Computed values

Sr4CuAuBi2 (P4/nmm) (2 + 2 superlattice) was studied in hybrid DFT (HSE06), where its calculated band gap equals 0.43 eV.
Within DFT (PBEsol), B19 NbPt is found to have a calculated band gap of 0.00 eV. Experiment gives NbPt (phase not stated) a band gap of 0 eV (a metal, no gap).
Within MN12-SX, tetragonal Ga$_2$BiAs (No. 115) is found to have a calculated band gap of 0.00 eV.
orthorhombic CsKAgF$_5$ (No. 25) (m/n superlattice, m = 2, n = 2) was studied in DFT (PBEsol), where its calculated band gap equals 0.00 eV.
Within MS2, orthorhombic CsAuHgSe$_2$ (No. 67) is found to have a calculated band gap of 1.51 eV.
Within DFT (PBEsol), Ag6InSn (Cmmm) (1 + 1 superlattice) is found to have a calculated band gap of 0.00 eV.
Ba4Sb2Sn2AsP (Pm) (1 + 1 superlattice) was studied in r2SCAN0, where its calculated band gap equals 0.96 eV.
Pt3Mg2In (P4/mmm) was studied in hybrid DFT (HSE06), where its calculated band gap equals 0.00 eV.
A15 Mo$_3$Ga was studied in DFT (LDA), where its calculated band gap equals 0.00 eV. Measurements on Mo3Ga (Pm-3n) find a band gap of 0 eV (a metal, no gap).
ZrScCu4Ag6 (Pmm2) (1 + 1 superlattice) was studied in DFT (r2SCAN), where its calculated band gap equals 0.00 eV.
orthorhombic Pt$_5$Cd (No. 65) was studied in DFT (PBEsol), where its calculated band gap equals 0.00 eV.
Within DFT (LDA), trigonal TiNbPd$_4$Al$_2$ (No. 164) (m/n superlattice, m = 2, n = 2) is found to have a calculated band gap of 0.00 eV.
orthorhombic Ni$_2$BC (No. 38) (m/n superlattice, m = 1, n = 1) was studied in hybrid DFT (HSE06), where its calculated band gap equals 0.00 eV.
Within hybrid DFT (HSE06), monoclinic Ta$_6$FeRu (No. 12) (m/n superlattice, m = 2, n = 2) is found to have a calculated band gap of 0.00 eV.
hexagonal TiAu$_2$ (No. 191) was studied in PBEsol+SOC, where its calculated band gap equals 0.00 eV.
tetragonal CsNaZn$_2$P$_2$ (No. 99) was studied in PBEsol+D3(BJ), where its calculated band gap equals 0.47 eV.
Within HSEsol, CoNiAlSi2 (P2/m) (1 + 1 superlattice) is found to have a calculated band gap of 0.00 eV.
TiSnSe2S2 (P2/m) (2 + 2 superlattice) was studied in HSE06+D3(BJ), where its calculated band gap equals 0.00 eV.
Within DFT (PBEsol), orthorhombic AgGa$_3$AsPSe$_2$ (No. 25) (m/n superlattice, m = 3, n = 3) is found to have a calculated band gap of 0.18 eV.
tetragonal TiCu$_2$Al (No. 123) was studied in SCAN, where its calculated band gap equals 0.00 eV.
tetragonal Ca$_6$Mg$_2$CN (No. 123) (m/n superlattice, m = 2, n = 2) was studied in DFT (LDA), where its calculated band gap equals 0.00 eV.
Within hybrid DFT (HSE06), rhombohedral WB$_2$ (No. 166) is found to have a calculated band gap of 0.00 eV. Experimentally, WB2 (P63/mmc) has a band gap of 0 eV (metallic, no gap).
orthorhombic Ru$_2$Ge (No. 62) was studied in DFT (PBEsol), where its calculated band gap equals 0.00 eV.
Within r2SCAN+D3(BJ), monoclinic CaCu$_2$Sn$_2$ (No. 12) is found to have a calculated band gap of 0.00 eV.
Within hybrid DFT (HSE06), tetragonal ZnSnSb$_2$ (No. 122) is found to have a calculated band gap of 0.48 eV. When it is measured, the band gap is 0.4 eV.
Zn2InGaP2O2 (Pm) (2 + 2 superlattice) was studied in hybrid DFT (HSE06) (remark: doubtful), where its calculated band gap equals 0.20 eV.
orthorhombic Sn$_2$Sb$_2$O$_4$ICl (No. 38) was studied in B1WC, where its calculated band gap equals 2.50 eV.
orthorhombic Nb$_2$Pd$_3$Pt$_3$ (No. 59) (m/n superlattice, m = 2, n = 2) was studied in BLYP, where its calculated band gap equals 0.00 eV.
Within PBEsol+DMFT, tetragonal PdRhAl$_4$ (No. 123) (m/n superlattice, m = 1, n = 1) is found to have a calculated band gap of 0.00 eV.
Within r2SCAN-L, ZrTiPt2Ni2Cd2 (P-4m2) (1 + 1 superlattice) is found to have a calculated band gap of 0.00 eV.
Within BLYP, cubic LiPd$_2$ (No. 227) is found to have a calculated band gap of 0.00 eV.
Within DFT (PBEsol), TaRhCuPt3 (R3m) is found to have a calculated band gap of 0.00 eV.